First-principles data

Stillinger-Weber (force field) gives Cd4SeS3 (P-43m) a volume per atom of 26 Å3/atom.
GGA-PBE gives YScAlN3 (C2/m) (+2.4% strain applied along the [001] axis) a reciprocal of the direction-averaged inverse hole effective mass of 0.435 m_0, a strain-induced change in total energy of 2.003 meV per atom and a uniaxial stress (tension positive) of 2.177 GPa.
Measurements on unstrained CoF2 (P42/mnm) find a volume of 11.69 Å³/atom (diffraction). PW91 predicts that rutile-type cobalt fluoride ((001) in-plane biaxial strain of +1.6%) has a volume per atom of 12 Å3/atom.
GGA-PBEsol predicts that L12 NbRu3 (Pm-3m) has a volume per atom of 14 Å3/atom.